DFT results

formula  symmetry  case  theory  remark  result  lab value
Na2FeO4  Cmcm, orthorhombic  under biaxial strain of -1.6% in the (001) plane  DFT (PBE)  -  min. optical phonon freq. at Γ (imag. as negative) -36.27 cm⁻¹  -
CuCrO2  C2/m, monoclinic  -  hybrid DFT (HSE06)  -  theoretical bandgap 3.11 eV  CuCrO2 (R-3m): band gap = 3.2 eV
LaSbN2I2  Pmm2, orthorhombic  at 4 GPa  PBE+D3(BJ)  -  mean atomic volume 24.2 Å³/atom  -
BaSrNbTiO6  P4mm, tetragonal  under biaxial strain of -2.4% in the (001) plane  SevenNet-0 (machine-learned potential)  -  ΔE vs. the undeformed cell 16.01 meV per atom; average in-plane normal stress (+ tensile, − compressive) -8.508 GPa  -
LaRhAs  I41md  -  DFT (r2SCAN)  -  a 4.200 Å; lattice parameter c 14.98 Å; mass density 7.962 g cm⁻³; average nearest-neighbour interatomic distance 2.705 Å; minimum first-shell coordination distance d_min of La 3.203 Å; maximum first-shell La–neighbour separation r_max 3.300 Å  a = 4.187, c = 14.95 Å (diffraction)
Ni3Cu3Sn2  Pm, monoclinic  under biaxial strain of +1.5% in the (001) plane  DFT (PBE)  -  density of electronic states g(E) within roughly 0.2 eV on either side of the Fermi level 0.537 states/eV per atom; ΔE vs. the undeformed cell 3.608 meV per atom; average in-plane normal stress (+ tensile, − compressive) 2.838 GPa  -
FeNiGe2O6  R-3, rhombohedral  -  RPBE  not the ground state  density of electronic states g(E) within roughly 0.2 eV on either side of the Fermi level 0.684 states/eV per atom; near-EF spin polarization -99.98 %; maximum spin magnetic moment on a single atom 3.739 μ_B  -
ordered Hf0.5Zr0.5Se2  P-4m2, tetragonal  -  DFT (r2SCAN)  -  mean atomic volume 23.9 Å³/atom  -
TiVSi4  F222, orthorhombic  -  DFT (PBE)  -  mean atomic volume 13.4 Å³/atom  -
ordered Hf0.5Zr0.5N  P4/mmm, tetragonal  under biaxial strain of +2% in the (001) plane  DFT (PBE)  -  mean atomic volume 12.3 Å³/atom  -
ordered Al1.5Ga0.5O3  Cm, monoclinic  under biaxial strain of +1.5% in the (010) plane  HSE06@PBE  -  theoretical Eg^dir 5.492 eV  Al1.5Ga0.5O3 (alloy, R-3c): band gap = 7.88 eV (film, XPS energy-loss onset)
NiCu3  Pmmm, orthorhombic  -3.6% biaxial strain in (001), no Poisson relaxation  DFT (PBE)  -  average nearest-neighbour interatomic distance 2.458 Å; minimum first-shell coordination distance d_min of Cu 2.458 Å; maximum first-shell Cu–neighbour separation r_max 2.591 Å  -